Benchmark for Er2O2S (P-3m1)

Lattice constant a. Calculations give 3.733 Å with DFT (PBEsol). Experiment gives 3.76 Å (La2O3 type) and 3.76 Å (powder XRD).

Density. Calculations give 8.39 g/cm³ with r2SCAN meta-GGA, 8.454 g/cm³ with DFT (PBEsol) and 8.38 g/cm³ with HSE06 hybrid DFT. In the lab it is 8.16 g/cm³ (X-ray).

Lattice constant c. Calculations give 6.487 Å with DFT (PBEsol). In the lab it is 6.552 Å (La2O3 type) and 6.548 Å (powder XRD).